Computed values

LuWN3 in Ama2 | r2SCAN | calculated energy band gap 1.72 eV
TaNb2Au6 in R-3m, under an applied pressure of 2 GPa | OFR2 | calculated energy band gap 0.00 eV
GaAlBP3 in Imm2 | revM06 | calculated energy band gap 2.87 eV
In4C2SSe in I-4 | PBE0 | calculated energy band gap 1.87 eV
K2Sn2Se5O in P1 | AK13 | calculated energy band gap 2.01 eV
Heusler VNi2Sn in Fm-3m | r2SCAN | calculated energy band gap 0.00 eV
full-Heusler HfCo2Ga, -2% uniaxial strain parallel to [111] | LDA (VWN) | calculated energy band gap 0.00 eV
TaWCr2 in Fm-3m | SOGGA | calculated energy band gap 0.00 eV
LuSbCl6 in C2 | HSE06+D3 | calculated energy band gap 4.48 eV
SrPdSb in P-6m2, uniaxial strain ∥ [1-100]: +3%, transverse dimensions constant | LDA | calculated energy band gap 0.00 eV
ScNi4Ga in Cmmm | HSEsol | calculated energy band gap 0.00 eV
Al4PAs3 in P-4m2, +1% biaxial strain in the (001) plane | PBE0 | calculated energy band gap 2.81 eV
LaTaAsO in P4/nmm | HSE06 | calculated energy band gap 0.00 eV
BeCuGaSe3 in Cm | revPBE0+SOC | calculated energy band gap 2.44 eV
AgZnAsSe4 in I-4 | DD-RSH-CAM | calculated energy band gap 1.85 eV
Mg2SSe in I-42d | HSE06 | calculated energy band gap 3.96 eV
InGa5Bi6 in P3m1, under biaxial strain of -2% in the (0001) plane | HSE06 | calculated energy band gap 0.00 eV
LiHgBr3 in C2/m, under biaxial strain of -0.5% in the (001) plane | HSE06+D3(BJ) | calculated energy band gap 3.02 eV
Cs2AgTaSe4 in Fddd, -1% uniaxial strain parallel to [010] | HSE06 | calculated energy band gap 2.96 eV
SnSi3 in P-3m1 | HSE06 | calculated energy band gap 0.47 eV
Sr3W2O9 in R-3m | M06-SX | calculated energy band gap 4.58 eV
Ti3RuAg4 in P4/mmm, constrained to the Ti3RuPd4 lattice | r2SCAN | calculated energy band gap 0.00 eV
SnZr2S3Se3 in P3m1 | HSEsol | calculated energy band gap 1.18 eV
SrNiF6 in R-3m | PBE0 | calculated energy band gap 4.50 eV
ZrAuCu4 in F-43m, under biaxial strain of +1.6% in the (111) plane | HISS | calculated energy band gap 0.00 eV
Pb2Ge2STe3 in R3m, under biaxial strain of +3.6% in the (0001) plane | PBEsol | calculated energy band gap 0.35 eV
VAlO2 in R-3m | LDA | calculated energy band gap 0.00 eV
Sc3ZnAl2 in P4/mmm, -1.5% biaxial strain in the (110) plane | HSE06 | calculated energy band gap 0.00 eV
TiTa2Nb3N6 in P3m1 | HSE06 | calculated energy band gap 0.00 eV
Ti2GaN in P63/mmc, constrained to the Ti2AlN lattice | r2SCAN-L | calculated energy band gap 0.00 eV
27R-carborundum, +1.5% uniaxial strain parallel to [1-100] | vdW-DF-C09 | calculated energy band gap 1.86 eV [experiment: unstrained SiC (hexagonal, P63mc): band gap = 3.0 eV (300 K)]
germanium(II) iodide (GeI2) in R-3m | HSE06 | calculated energy band gap 2.59 eV [experiment: GeI2 (P-3m1): band gap = 2.59 eV (optical measurement)]